DFT results

formula	space group	functional	result	expt.
phenacite (beryllium silicate)	-	B3LYP	cell length a 12.512 Å; c lattice constant 8.281 Å	a = 12.438, c = 8.231 Å (298 K, diffraction)
beta-brass (CuZn)	-	vdW-DF-cx	cell length a 2.920 Å	a = 2.951 Å (CsCl type (B2))
MnP-type chromium arsenide	-	RPBE	cell length a 5.679 Å; lattice constant b 3.696 Å; c lattice constant 6.251 Å	a = 5.741, b = 3.486, c = 6.222 Å (diffraction, on the paper's own axes)
cubic Laves phase ZrZn$_2$	-	revPBE+D3	cell length a 7.246 Å	a = 7.381 Å (MgCu2 type)
Cu3PS4	Pmn21	LAK	cell length a 7.367 Å; lattice constant b 6.401 Å; c lattice constant 6.131 Å	a = 7.282, b = 6.339, c = 6.075 Å (diffraction, on the paper's own axes)
orthorhombic InBr (indium(I) bromide)	Cmcm	HSE06+D3	cell length a 4.451 Å; lattice constant b 12.124 Å; c lattice constant 4.545 Å	a = 4.46, b = 12.39, c = 4.73 Å (diffraction, on the paper's own axes)
orthorhombic Na$_2$W$_2$O$_7$ (sodium ditungstate)	Cmce	HSE06 hybrid DFT	cell length a 7.212 Å; lattice constant b 11.989 Å; c lattice constant 14.902 Å	a = 7.216, b = 11.899, c = 14.716 Å (diffraction, on the paper's own axes)
ScSI	Pmmn	LAK	cell length a 3.971 Å; lattice constant b 5.101 Å; c lattice constant 9.237 Å	-
AlB2-type LuB2	P6/mmm	revPBE	cell length a 3.251 Å; c lattice constant 3.719 Å	a = 3.246, c = 3.704 Å (hexagonal)
Na2Ti2Sb2O	I4/mmm	r2SCAN meta-GGA	cell length a 4.168 Å; c lattice constant 16.510 Å	a = 4.144, c = 16.561 Å (anti-K2NiF4 type)
monoclinic AlVTe$_2$O$_8$	P2$_1$/c	HSEsol	cell length a 7.886 Å; lattice constant b 4.793 Å; c lattice constant 17.469 Å; lattice angle β 112.82 deg	a = 7.935 Å (298 K, X-ray diffraction, on the paper's own axes)
HgSb4S8	C2/c	PBE0	cell length a 22.231 Å; lattice constant b 4.189 Å; c lattice constant 30.355 Å; lattice angle β 103.35 deg	-
α-lithium iridate	C2/m	HSE06+D3	cell length a 5.024 Å; lattice constant b 8.703 Å; c lattice constant 5.014 Å; lattice angle β 109.39 deg	a = 5.17, b = 8.937, c = 5.123 Å (powder XRD, on the paper's own axes)
Ti2InC	P63/mmc	PBE0	cell length a 3.114 Å; c lattice constant 14.116 Å	a = 3.13, c = 14.06 Å (MAX phase)
rhombohedral Na$_3$Sn$_2$ClF$_6$	R-3c	SCAN	cell length a 5.677 Å; c lattice constant 42.677 Å	a = 5.741, c = 43.503 Å (296 K, X-ray diffraction)
scheelite-type barium molybdate	I4$_1$/a	optB88-vdW	cell length a 5.613 Å; c lattice constant 12.786 Å	a = 5.56 Å (powder XRD)
orthorhombic Li$_2$GeO$_3$ (lithium metagermanate)	Cmc2$_1$	vdW-DF-cx	cell length a 9.667 Å; lattice constant b 5.494 Å; c lattice constant 4.874 Å	a = 9.634, b = 5.481, c = 4.843 Å (diffraction, on the paper's own axes)
triclinic Ce$_6$Si$_4$S$_{17}$	P-1	r2SCAN+D3	cell length a 8.940 Å; lattice constant b 9.982 Å; c lattice constant 14.270 Å; lattice angle α 82.12 deg; lattice angle β 86.91 deg; lattice angle γ 89.46 deg	-
rock-salt yttrium antimonide	Fm-3m	vdW-DF3-opt2	cell length a 6.157 Å	a = 6.165 Å (NaCl type)
monoclinic BaGa$_2$Ge$_2$O$_8$	P2$_1$/c	DFT (PBE)	cell length a 8.869 Å; lattice constant b 10.076 Å; c lattice constant 9.519 Å; lattice angle β 90.37 deg	-
tetragonal FeGa$_3$ (iron trigallide)	P4$_2$/mnm	DFT-LDA	cell length a 6.110 Å; c lattice constant 6.395 Å	a = 6.266, c = 6.559 Å (Guinier X-ray powder diffraction)
monoclinic Mo$_2$S$_3$ (molybdenum sesquisulfide)	P2$_1$/m	optB86b-vdW	cell length a 6.107 Å; lattice constant b 3.187 Å; c lattice constant 8.615 Å; lattice angle β 102.58 deg	-
brucite magnesium hydroxide	-	DFT (PBEsol)	cell length a 3.151 Å; c lattice constant 4.579 Å	a = 3.147, c = 4.769 Å (brucite)
orthorhombic La$_3$CuO$_2$S$_3$	Pnma	r2SCAN meta-GGA	cell length a 14.076 Å; lattice constant b 3.938 Å; c lattice constant 12.554 Å	a = 14.032, b = 3.934, c = 12.521 Å (diffraction, on the paper's own axes)